compound  theory  formation energy per atom [eV per atom]  experiment
zinc-blende cadmium monosulfide  DFT (PBEsol)  -0.63  formation enthalpy = -148 kJ/mol (give or take 0.022, at 298 K, by oxide melt solution calorimetry)